Within r²SCAN, Be2ScWS3O3 [P1] is found to have a lowest zone-center optical phonon frequency (negative if imaginary) of 100.4 1/cm.
Ta3HfC4 [Pm-3m] was studied in PET-OMat-S (machine-learned potential) (remark: without LO-TO splitting), where its ω_max(Γ) equals 631 1/cm.
Within LDA, AlGaPAs [R3m] (ε_[0001] = -3%, uniaxial) is found to have a V/N of 20.7 Å³ per atom.
CrTiAg2S4 [P2/m] (using the Na2TiCrS4 cell parameters) was studied in optB86b-vdW, where its calculated bandgap energy equals 0.00 eV.
CuAg2SbS4 [I-4] was studied in PET-OMAD-S (machine-learned potential), where its Hill-averaged shear modulus GH equals 14.99 GPa, its VRH Young's modulus equals 41.73 GPa, its C11 equals 78.58 GPa, its C12 equals 61.57 GPa, its C13 equals 57.20 GPa and its C33 equals 70.75 GPa.
Mg2CaAsP [P3m1] (1:1 superlattice) was studied in PET-MAD-S 1.6 (machine-learned potential), where its Hill-averaged shear modulus GH equals 42.70 GPa, its VRH Young's modulus equals 101.2 GPa, its highest Γ-point phonon frequency of the simulation cell equals 312.6 1/cm, its Voigt-Reuss-Hill Poisson ratio ν_VRH equals 0.185, its aggregate compressional wave velocity VP equals 6.188 km s⁻¹ and its vt (polycrystal) equals 3.848 km s⁻¹.
Within r2SCAN+SOC, Zn2Ru2LaC [P4/mmm] is found to have a V/N of 15.8 Å³ per atom.
Within HSE06, NbYN2 [P6_3/mmc] (biaxially strained by +1.5% in the (0001) plane) (remark: without LO-TO splitting) is found to have an ω_max(Γ) of 684 1/cm.
Within SevenNet-0 (machine-learned potential), AlNi2Mo [P6_3/mmc] is found to have a C44 of 44.02 GPa, a Voigt-Reuss-Hill Poisson ratio ν_VRH of 0.381, an aggregate compressional wave velocity VP of 5.449 km s⁻¹, a vt (polycrystal) of 2.392 km s⁻¹ and a Debye temperature derived from elastic moduli of 339.6 K.
PdPt [I4_1/amd] was studied in PBEsol, where its V/N equals 14.7 Å³ per atom.
In the lab, CuCNS (Pbca) shows a volume of 16.53 Å³/atom (diffraction). β-CuCNS [R3m] was studied in HSE06, where its V/N equals 18.1 Å³ per atom.
Within LDA, HgSn2PbTe4 [P2/m] is found to have a calculated bandgap energy of 0.00 eV.